DFT results

Within r2SCAN+U, AgF6KNi2 (Pmc21) is found to have a mean atomic volume of 12.5 Å³ per atom.
PdScY (Pnma) was studied in r2SCAN meta-GGA, where its mean atomic volume equals 22.9 Å³ per atom.
VO(OH) (P212121) was studied in r2SCAN+rVV10, where its mean atomic volume equals 8.1 Å³ per atom.
Within r2SCAN+rVV10, MoSb5U3 (P63/mcm) is found to have a mean atomic volume of 25.1 Å³ per atom.
Al6Ga3V (P63/m) (no spin) was studied in r2SCAN meta-GGA, where its mean atomic volume equals 17.2 Å³ per atom.
C5H8O4Se2 (P1) was studied in r2SCAN+D4, where its mean atomic volume equals 12.0 Å³ per atom.
LiO2Tl (Pmc21) was studied in r2SCANh, where its mean atomic volume equals 13.3 Å³ per atom.
niobium oxytribromide (P-421m) was studied in r2SCAN+rVV10, where its mean atomic volume equals 26.0 Å³ per atom.
In the lab, Bi2O3 (P-421c) shows a volume of 16.88 Å³/atom (diffraction). HP-Bi2O3 (P31c) was studied in r2SCAN+rVV10, where its mean atomic volume equals 15.5 Å³ per atom.
ordered Cs0.75Li0.25Pb (Cmcm) was studied in DFT (PBE), where its mean atomic volume equals 44.5 Å³ per atom.
CuGeMg (P4/nmm) was studied in r2SCAN meta-GGA, where its mean atomic volume equals 16.4 Å³ per atom.
Within r2SCAN meta-GGA, Lu2NpPt5Sc2 (Cmcm) is found to have a mean atomic volume of 20.3 Å³ per atom.
Within r2SCAN meta-GGA, Al2EuO7Sb2 (R32) is found to have a mean atomic volume of 15.9 Å³ per atom.
Cl2H6MnN2 (C2/m) was studied in r2SCAN+rVV10, where its mean atomic volume equals 11.2 Å³ per atom.
Experiment gives InSb (F-43m) a volume of 33.85 Å³/atom (diffraction). Within r2SCAN meta-GGA, indium antimonide (P42/mnm) is found to have a mean atomic volume of 37.2 Å³ per atom.
Within r2SCAN+rVV10, Cs2I6Pd (I4/mmm) is found to have a mean atomic volume of 40.2 Å³ per atom.
Fe4NaS4 (P2/m) was studied in r2SCAN+rVV10, where its mean atomic volume equals 19.5 Å³ per atom.
When Cs2NaBiF6 (Fm-3m) is measured, the volume is 19.40 Å³/atom (diffraction). elpasolite Cs2NaBiF6 (Fm-3m) was studied in DFT (PBE), where its mean atomic volume equals 20.5 Å³ per atom.
CrB-type GeY was studied in DFT (PBE), where its mean atomic volume equals 22.9 Å³ per atom.
CuKRb2Se2 (R3m) was studied in DFT (PBEsol), where its mean atomic volume equals 34.3 Å³ per atom.
CK3MnO3Sb (P21) was studied in r2SCAN meta-GGA, where its mean atomic volume equals 21.7 Å³ per atom.
Experimentally, Gd2O3 (Ia-3) has a volume of 15.70 Å³/atom (diffraction). B-gadolinium oxide was studied in r2SCAN+rVV10, where its mean atomic volume equals 14.3 Å³ per atom.
F3InV (R-3) was studied in r2SCAN meta-GGA, where its mean atomic volume equals 17.2 Å³ per atom.
La5Pt2Te (I4/mcm) was studied in DFT (PBE), where its mean atomic volume equals 30.2 Å³ per atom.